Computed values

Calculations on Ti6N2H in P-31m with DFT (r2SCAN) yield a magnetization M of 0.00 μ_B/atom.
With r2SCAN+U, we obtain for cubic perovskite SrCrO3 in Pm-3m a D_calc of 5.60 g/cc, an E_hull (compound itself excluded from the hull) of 46 meV atom⁻¹ and an electronic density of states at the Fermi level N(EF) of 0.57 per eV per atom.
With DFT (r2SCAN), we obtain for HLi₅O₃ in No. 4 a cell volume per atom of 7.9 Å³/atom.
Calculations on Al2O3: α-Al2O3 with 1 Al, 1 F and 2 N added, and 3 O removed, in charge state +2, structure 069a96 with DFT (r2SCAN) yield an energy referenced to the starting point of -2.84 eV.
As measured, Cr2N (P-31m) has a volume of 9.97 Å³/atom (diffraction). Calculations on Cr₂N in No. 162 with DFT (r2SCAN) yield a cell volume per atom of 10.4 Å³/atom.
Calculations on Ge: germanium with 3 O added, structure 7653d3 with PBEsol yield an energy referenced to the starting point of -0.26 eV.
With DFT (r2SCAN), we obtain for Mg4Rh4Ir4Si8H in Fmm2 (no spin) a D_calc of 7.93 g/cc, a cohesive energy of 5.27 eV per atom and an electronic density of states at the Fermi level N(EF) of 0.251 per eV per atom.
Calculations on melilite-type MgO₇Si₂Sr₂ with PBEsol, at the ground state's structure yield an estimated depth of the Ce³⁺ 5d level below the conduction band edge of 0.38 eV.
With the study of a defect (r2SCAN+rVV10, against HSE06's band edges), we obtain for Hᵢ in In₃KS₄ in No. 97 an E_f(defect) at EF = (EV + EC)/2 for the most favorable chemical potentials of 1.64 eV.
With LDA, we obtain for ⅓ CN + ⅓ H + ⅓ NH2 on diamond (111) at −2.5% strain (remark: counted from the hydrogen-terminated face) a change in surface stress of -0.737 N/m.
With DFT (r2SCAN), we obtain for AlTaO4 in P2/c a formation enthalpy of -3.20 eV per atom.
With r2SCAN+rVV10, we obtain for CaSc2Se4 in Pnma a D_calc of 4.50 g/cc, an E_hull (compound itself excluded from the hull) of 7 meV atom⁻¹ and a cohesive energy of 5.14 eV per atom.
Calculations on O₇S₂Ti in No. 146 with DFT (r2SCAN) yield a magnetization M of 0.00 μ_B/atom.
Calculations on LiMgPd in No. 99 with DFT (r2SCAN) yield a magnetization M of 0.00 μ_B/atom.
With DFT (PBE), we obtain for a (001)-oriented Ba₂CdPt₂ surface in No. 71 a surface energy σ of 0.46 J/m^2.
In experiments on Cd2O7P2 (P-1), the density is 4.965 g/cm³ (288 K). With DFT (r2SCAN), we obtain for Cd₂O₇P₂ in No. 12 a D_calc of 4.82 g/cc, an E_hull (compound itself excluded from the hull) of -26 meV atom⁻¹ and a cohesive energy of 4.74 eV per atom.
Calculations on a (001)-oriented Cl₄Cs₂Yb surface in No. 139 with r2SCAN+rVV10 yield an ionisation energy of 1.53 eV.
With DFT (PBE), we obtain for B₂ClY₂ in No. 187 a formation enthalpy of -0.99 eV per atom.
Calculations on Sm2NiSb4 in P-4m2 with DFT (r2SCAN) yield a formation enthalpy of -0.88 eV per atom.
With DFT (r2SCAN), we obtain for a (201)-oriented Pd₆SbSr₂ surface in No. 12 a surface energy σ of 1.03 J/m^2.
Calculations on ClGaO₃Sn in No. 148 with hybrid DFT (HSE06) yield a computed min. direct gap of 3.57 eV.
Calculations on BePoTeZn in No. 31 with hybrid DFT (HSE06) yield a computed min. direct gap of 1.95 eV.
With DFT (r2SCAN), we obtain for InPtTh in No. 189 a cell volume per atom of 23.3 Å³/atom.
Calculations on Ag₂BrCl in No. 166 with r2SCAN+rVV10 yield a formation enthalpy of -0.55 eV per atom.